Task: estimate the DFT (PBE) result for orthorhombic NaLuTi2O6 (space group Amm2).
Answer: calculated lowest direct bandgap 2.959 eV

Q: What does vdW-DF-cx give for AgAlSeS (space group I212121)?
A: The calculated lowest direct bandgap is 1.715 eV.

Q: What does DFT (LDA) give for Mg2ZnO3 (space group P-3m1) (+2.4% biaxial strain in the (0001) plane, other dimensions held)?
A: The calculated lowest direct bandgap is 2.662 eV.

Task: estimate the DFT (PBEsol) result for orthorhombic ordered Mg0.75Zn0.25O (space group Imm2).
Answer: calculated lowest direct bandgap 2.726 eV

Task: estimate the HSE03 result for tetragonal SrAl2ZrO6 (space group P4/mmm).
Answer: calculated lowest direct bandgap 3.501 eV

Task: estimate the AM05 result for trigonal YGa2N3 (space group P3m1) (in the InGa2N3 lattice).
Answer: calculated lowest direct bandgap 1.543 eV

Q: What does DFT (PBEsol) give for a two-dimensional structure of P?
A: The calculated lowest direct bandgap is 0.693 eV.

Task: estimate the DFT (PBEsol) result for rhombohedral ordered LiTa0.5Nb0.5O3 (space group R-3) (biaxial ε∥ = -1%, (0001) plane).
Answer: calculated lowest direct bandgap 3.018 eV

Q: What does DFT (r2SCAN) give for AlBN2 (space group Cm) (+0.8% biaxial strain in the (100) plane)?
A: The calculated lowest direct bandgap is 3.995 eV.

Task: estimate the DFT (PBE) result for rhombohedral InGaZnO4 (space group R3m) (biaxial ε∥ = +1.6%, (0001) plane).
Answer: calculated lowest direct bandgap 1.099 eV
Experiment gives unstrained InGaZnO4 (R-3m) a band gap of 3.27 eV (powder, optical gap).

Q: What does PBEsol+U give for CdZn5S6 (space group P3m1) (at 1 GPa)?
A: The calculated lowest direct bandgap is 1.661 eV.

Q: What does PBE0 give for triclinic Li2ZnTiH8 (space group P-1) (-1.5% [001] uniaxial strain)?
A: The calculated lowest direct bandgap is 3.162 eV.